First-principles data

Q: What does PBE+D3 give for SbSBr (Pnma) ((010) biaxial strain, ε = -1%)?
A: The hole effective mass (harmonic mean over directions) is 0.633 m_e.

Measurements on SrRuO3 (orthorhombic perovskite (GdFeO3 type), Pnma) find a = 5.567, b = 5.53, c = 7.845 Å (300 K, Pbnm setting, x-ray and neutron diffraction, on the paper's own axes). Measurements on unstrained SrRuO3 (orthorhombic, Pnma) find a density of 6.484 g/cm³.
Task: estimate the PBEsol result for orthorhombic perovskite SrRuO₃ (ε_[001] = -2%, uniaxial).
Answer: unit-cell edge length a 5.552 angstrom, cell length b 7.845 angstrom, cell parameter along the c axis 5.423 angstrom, calculated density 6.656 g/cm^3, mean NN distance 2.069 angstrom and d_min(O–first shell) 1.973 angstrom

Task: estimate the PBE result for NaMoS₃ (Pm-3m).
Answer: atomic volume 21.3 Å^3/atom

Task: estimate the LDA result for Al₂CS (R3m).
Answer: calculated E_g 0.85 eV

Task: estimate the r2SCAN result for Li5PS4Cl2 (Amm2).
Answer: calculated density 1.992 g/cm^3, mean NN distance 2.218 angstrom, unit-cell edge length a 7.158 angstrom, cell length b 10.37 angstrom, cell parameter along the c axis 5.952 angstrom and mean radius of the first coordination shell around the lithium site 2.444 angstrom

Q: What does PET-OMAD-S (machine-learned potential) give for SrC₂N₂S₂ (C2/c)?
A: The enthalpy of formation is -0.47 eV per atom.

Task: estimate the PBEsol result for Ti4Nb4Si5Ge3 (Pm).
Answer: d_min(Ge–first shell) 2.535 angstrom and maximum first-shell bond length around germanium 3.095 angstrom

Task: estimate the rev-vdW-DF2 result for Ge₂SbAlSe₅ (P3m1) ((0001) plane strained biaxially by +1.6%, remaining dimensions unchanged).
Answer: mean NN distance 2.736 angstrom, d_min(Ge–first shell) 2.772 angstrom and maximum first-shell bond length around germanium 2.877 angstrom

Q: What does SCAN give for Ag2H2PCl (Amm2)?
A: The DOS within ~0.2 eV of E_F is 0.061 states/eV per atom.

Task: estimate the PET-MAD-S 1.6 (machine-learned potential) result for CsW3Cl9 (P-3) (+1.6% biaxial strain in the (0001) plane).
Answer: atomic volume 26.8 Å^3/atom

Q: What does PBEsol give for Ti₅W₃C₄ (R3m) ((0001) biaxial strain, ε = -0.5%)?
A: The atomic volume is 12.5 Å^3/atom.

Task: estimate the rev-vdW-DF2 result for WNbMo₂ (Imm2).
Answer: DOS within ~0.2 eV of E_F 0.476 states/eV per atom and mean carrier speed at the Fermi energy 7.596 10⁵ m/s

Task: estimate the r2SCAN result for Cu2S (P43212) (+0.5% uniaxial strain along [110]).
Answer: mean ε_trans -0.206 %

Q: What does PBEsol give for Na₂MnGeS₄ (I-42m) ((110) biaxial strain, ε = -3.6%)?
A: The lattice strain Δd/d_0 of the (110) planes is 2.962 %.

In experiments on unstrained TiO2 (I41/amd), the volume is 11.35 Å³/atom (298 K, diffraction).
Q: What does Buckingham (force field) give for anatase TiO₂ (I4₁/amd) (ε_[110] = -2%, uniaxial)?
A: The atomic volume is 11.3 Å^3/atom.

Q: What does PBE give for MnSiCO (Cm) (+0.75% biaxial strain in the (001) plane)?
A: The atomic volume is 11.4 Å^3/atom.

Task: estimate the PBE result for Pb2NbSnO6 (P4/mmm).
Answer: atomic volume 14.1 Å^3/atom

Q: What does PBEsol give for La2VAlO6 (P4/mmm)?
A: The DOS within ~0.2 eV of E_F is 0.213 states/eV per atom and the near-E_F spin polarization is 70.79 %.

Task: estimate the LDA result for ordered Zr₀.₅Ti₀.₅O₂ (I-4m2) ((001) biaxial strain, ε = -1%).
Answer: E_strain 2.264 meV atom⁻¹ and average in-plane stress (tensile positive) -2.766 GPa

Task: estimate the LAK result for LaLuY₂O₆ (Pm) (-3% strain along [010], no Poisson relaxation) (remark: doubtful).
Answer: hole effective mass (harmonic mean over directions) 1.208 m_e

Q: What does PBEsol give for CoAgAl₂ (P4/mmm) ((001) biaxial strain, ε = -1.2%)?
A: The minimum optical phonon frequency ω_min at the Γ point (imaginary modes negative) is 87.18 cm⁻¹.

Task: estimate the LDA result for Ge2Si (Imm2) (at 4 GPa).
Answer: minimum optical phonon frequency ω_min at the Γ point (imaginary modes negative) 85.73 cm⁻¹

Q: What does PBE give for CoCu₃Al₅ (P2/m)?
A: The DOS within ~0.2 eV of E_F is 0.438 states/eV per atom, the near-E_F spin polarization is -14.11 % and the largest on-site spin moment is 0.618 μ_B.

Task: estimate the LDA (VWN) result for LuSH (P4/nmm) (at the lattice parameters of LaSH).
Answer: CBM effective mass 0.43 m_e

Task: estimate the r2SCAN+SOC result for Cs2SnBr6 (Fm-3m) (on the lattice of Cs2SnI6).
Answer: VRH shear modulus G 1.05 GPa, Young's modulus (Voigt–Reuss–Hill average) 2.45 GPa, elastic modulus C11 4.29 GPa, elastic modulus C12 -0.29 GPa and elastic modulus C44 0.58 GPa

Task: estimate the EAM (force field) result for Co₃Pd₅Ni₂ (P3m1).
Answer: minimum optical phonon frequency ω_min at the Γ point (imaginary modes negative) 30.91 cm⁻¹

Task: estimate the PBE+U result for La₂Zn₂CrO₇ (P-42₁m).
Answer: unit-cell edge length a 8.038 angstrom and cell parameter along the c axis 5.436 angstrom

Q: What does PBEsol give for TiMoN (I-4m2)?
A: The atomic volume is 11.7 Å^3/atom.

Task: estimate the LDA+U result for ZnCr2O4 (Fd-3m) (+2.4% biaxial strain in the (001) plane, other dimensions held) (remark: not the ground state).
Answer: largest on-site spin moment 2.960 μ_B

Task: estimate the LDA result for ordered Ta₀.₅Nb₀.₅Co₂ (R-3m).
Answer: net spin moment 0.00 μB/atom

Q: What does r2SCAN give for ZnSiSb₂ (P4/mmm) (remark: doubtful: it includes the strain energy of another functional's geometry)?
A: The enthalpy of formation is 0.54 eV per atom.

Q: What does PET-OMAD-S (machine-learned potential) give for Li₄Au₂SnPb (R3m)?
A: The VRH shear modulus G is 18.52 GPa, the Young's modulus (Voigt–Reuss–Hill average) is 50.19 GPa, the elastic modulus C11 is 101.5 GPa, the elastic modulus C12 is 41.63 GPa, the elastic modulus C13 is 31.23 GPa and the elastic modulus C33 is 107.6 GPa.